First-principles data

compound  space group  system  method  remark  result  experimental value
orthorhombic Ga3AlNAs3  Pmm2  -  r2SCAN  -  lattice constant a 3.777 Å; lattice constant b 3.844 Å; lattice constant c 10.55 Å; density 5.151 g/cm³; mean distance to the nearest neighbour 2.276 Å  -
tetragonal sodium gallium hydride Na2GaH5  P4/mmm  in the unit cell of Na2AlH5  r2SCAN  -  hole mass (harmonic mean over directions) 0.759 m_e  -
tetragonal In-Fe-Rh-Al compound InFeRh4Al2  P4/mmm  -  PBEsol  not the ground state  elastic constant C13 165.4 GPa; elastic constant C33 287.9 GPa; elastic constant C44 104.5 GPa; largest spin moment on one atom 3.200 μB; Poisson's ratio (Hill average) 0.325; longitudinal speed of sound in a polycrystal 5.748 km/s  -
orthorhombic calcium gallium oxide Ca2Ga2O5  Ima2  +1.2% [010] uniaxial strain  r2SCAN  -  computed smallest direct gap 2.826 eV  -
cubic palladium tantalum fluoride PdTaF6  Fm-3m  -  SOGGA  -  lowest optical phonon at the zone centre (negative if imaginary) -30.46 cm⁻¹  -
corundum-type Ti2O3  R-3c  -1.5% uniaxial strain along [1-100]  PET-OMat-S (machine-learned potential)  -  volume 10.5 Å³ per atom  unstrained Ti2O3 (R-3c): volume = 10.53 Å³/atom (diffraction)
orthorhombic Ti-Fe-Co compound TiFe5Co3  Imm2  -  EAM (force field)  -  volume 11.9 Å³ per atom  -
Ga5AlP2As4  Pmm2  -  PBEsol  without LO-TO splitting  highest zone-center phonon frequency 390 cm⁻¹  -
orthorhombic tungsten tantalum boride W3TaB4  Amm2  +3% (100) biaxial strain  BEEF-vdW  -  density of states within about 0.2 eV of the Fermi level 0.357 states/eV per atom  -
W3Au  Pm-3n  -1.6% uniaxial strain along [111]  HISS  -  uniaxial stress, positive in tension 0.818 GPa  -
tetragonal Co-Nb compound CoNb6  I4/mmm  +1.5% [001] uniaxial strain  WC  -  density of states within about 0.2 eV of the Fermi level 1.111 states/eV per atom  -
SrPtGe3  I4mm  -  rev-vdW-DF2  -  density of states within about 0.2 eV of the Fermi level 0.340 states/eV per atom  -
tetragonal calcium vanadium oxide Ca3V2O7  I4/mmm  -  PBEsol  -  volume 11.2 Å³ per atom  -
tetragonal Zn2SiS4  I-42d  -  SevenNet-0 (machine-learned potential)  -  shear modulus (Hill average) 17.67 GPa; Young's modulus (Hill average) 46.28 GPa; elastic constant C11 47.68 GPa; elastic constant C12 33.71 GPa; elastic constant C13 34.54 GPa; elastic constant C33 69.09 GPa  -
orthorhombic Lu2O3 (lutetium(III) oxide)  Cmcm  -3% (010) biaxial strain  WC  -  computed band gap 2.16 eV  unstrained Lu2O3 (Ia-3): band gap = 5.5 eV (optical edge)
rhombohedral nickel molybdenum fluoride NiMoF6  R-3  -  HSE06  -  computed band gap 2.31 eV  -
orthorhombic CBrN  Pmmn  -  HSE06+D3  -  lattice constant a 4.143 Å; lattice constant b 6.042 Å; lattice constant c 5.740 Å; density 2.448 g/cm³; mean distance to the nearest neighbour 1.363 Å  density = 2.005 g/cm³
cubic tungstic oxide  -  under 20 GPa  MS-B86bl  -  computed band gap 0.78 eV  WO3 (P21/c): band gap = 2.7 eV (n-type)
monoclinic Cu-Ag-Al compound Cu4Ag2Al9  C2/m  -  r2SCAN  -  density 5.377 g/cm³; mean distance to the nearest neighbour 2.611 Å; lattice constant a 4.729 Å; lattice constant b 13.38 Å; lattice constant c 6.973 Å; β of the conventional cell 93.65 °  -
monoclinic GaAsO4 (gallium orthoarsenate)  P21/c  -  PBEsol  -  mean electron effective mass 0.24 electron masses  -
rhombohedral Pd-Au-Sn compound PdAu2Sn4  R-3m  -  SCAN  -  computed band gap 0.00 eV  -
BaZrAs2  P63/mmc  -  PBEsol  -  formation energy -1.12 eV per atom  -
tetragonal magnesium tin oxide MgSn3O4  I4mm  under +1.2% shear between [110] and [001]  LDA  -  hole mass (harmonic mean over directions) 0.924 m_e  -
tetragonal ordered CdSe0.5Te0.5  P4/nmm  +1.5% [100] uniaxial strain  r2SCAN  -  density of states within about 0.2 eV of the Fermi level 0.230 states/eV per atom; energy relative to the unstrained cell 1.016 meV/atom; uniaxial stress, positive in tension 0.916 GPa  -